DFT results

HSE06+D3 run on Fe1 Ge3 K2 Se8 (P2_1, #4) (remark: D3 may have made this false) finished: E_form = -0.70 eV per atom
revTPSS run on gupeiite (Fe3Si) finished: E_form = -0.39 eV per atom [experimental value: formation enthalpy -103.2 kJ/mol (298 K, calorimetry by Sommer)]
RPBE run on Ba2ZnWO6 (Fm-3m) finished: E_form = -2.26 eV per atom
revPBE+D3 run on Co1 O3 Ti1 (R-3, #148) (remark: D3 may have made this false) finished: E_form = -2.02 eV per atom [experimental value: formation enthalpy -1208 kJ/mol (298 K, Kubaschewski's thermochemical tables)]
HSE06 run on Ga3 Ge2 Nd3 O10 S3 (P-62c, #190) finished: E_form = -2.24 eV per atom
revPBE+D3 run on YbAs (Fm-3m) finished: E_form = -1.19 eV per atom [experimental value: formation enthalpy -61.8 kcal/mol (NaCl structure)]
RPBE run on Cu1 La3 O2 S3 (Pnma, #62) finished: E_form = -2.30 eV per atom
PET-OMATPES (a learned potential that was trained on r²SCAN), at its own relaxed structure and not DFT's run on Cu2MnAl Heusler alloy (Fm-3m) finished: E_form = -0.27 eV per atom
SCAN run on cubic Laves phase PrPt2 finished: E_form = -1.24 eV per atom
HSE06 run on Heusler Co2TiAl (Fm-3m) finished: E_form = -0.62 eV per atom [experimental value: formation enthalpy -220 kJ/mol (powder, 298 K, high-temperature direct synthesis calorimetry)]
MACE-MPA-0 (a learned potential that was trained on PBE), at its own relaxed structure and not DFT's run on Heusler Co2TiSi finished: E_form = -0.66 eV per atom [experimental value: formation enthalpy -245.6 kJ/mol (powder, 298 K, high-temperature direct synthesis calorimetry)]
SCAN run on CdSiP2 chalcopyrite finished: E_form = -0.28 eV per atom [experimental value: formation enthalpy -108.8 kJ/mol]
r²SCAN run on cubic SiB6 finished: E_form = 0.51 eV per atom [experimental value: SiB6 (phase not stated): formation enthalpy -122 kJ/mol]
RPBE run on Ba4 Ga4 Se12 Sn1 (P-42_1c, #114) finished: E_form = -1.15 eV per atom
r²SCAN+rVV10 run on orthorhombic PdSe2 finished: E_form = -0.31 eV per atom
GGA-PBE run on Al1 Sb1 finished: E_form = -0.17 eV per atom [experimental value: formation enthalpy -50.2 kJ/mol]
PET-OMat (a learned potential that was trained on PBE), at its own relaxed structure and not DFT's run on H1 Li1 O1 (P4/nmm, #129) finished: E_form = -1.57 eV per atom [experimental value: formation enthalpy -487.2 kJ/mol (tetragonal, 298 K)]
GGA-PBE run on Cl4 Ta1 (C2/m, #12) finished: E_form = -1.35 eV per atom [experimental value: formation enthalpy -705 kJ/mol (monoclinic, 298 K)]
GGA-PBE run on ThSi (Pnma) finished: E_form = -0.70 eV per atom [experimental value: formation enthalpy -126 kJ/mol, or -0.653 eV/atom (298 K)]
LDA run on In1 O4 V1 (Cmcm, #63) finished: E_form = -2.31 eV per atom
HSEsol run on Na2 O3 Si1 (Cmc2_1, #36) finished: E_form = -2.49 eV per atom [experimental value: formation enthalpy -1561.5 kJ/mol, or -2.6973 eV/atom (orthorhombic, 298 K)]
HSEsol run on B3 Ba6 Bi1 S12 (P2_1/c, #14) finished: E_form = -1.58 eV per atom
optB86b-vdW run on Al3 Ce1 Ni2 (P6/mmm, #191) finished: E_form = -0.59 eV per atom
AM05 run on C11b Hf2Cu finished: E_form = -0.15 eV per atom
revPBE+D3 run on CoGa2O4 (Imma) (remark: D3 may have made this false) finished: E_form = -1.46 eV per atom
PBE0 run on chalcopyrite CuInTe2 finished: E_form = -0.45 eV per atom [experimental value: formation enthalpy -107.1 kJ/mol]
rev-vdW-DF2 run on Cu1 P2 (P2_1/c, #14) finished: E_form = -0.13 eV per atom [experimental value: formation enthalpy -29 kcal/mol (298 K)]
optB88-vdW run on B3 Cs1 Ge1 O7 (Pna2_1, #33) finished: E_form = -2.41 eV per atom
revPBE+D3 run on Eu1 Ge3 Ir1 (I4mm, #107) finished: E_form = -0.66 eV per atom
BLYP run on wolframite-type FeWO4 finished: E_form = -1.93 eV per atom [experimental value: formation enthalpy -1155 kJ/mol (298 K)]
BLYP run on Ag2 Nb1 P2 S8 (Pnma, #62) finished: E_form = -0.37 eV per atom
r²SCAN+D4 run on α-Sr3(PO4)2 finished: E_form = -3.21 eV per atom [experimental value: formation enthalpy -987.3 kcal/mol (298 K)]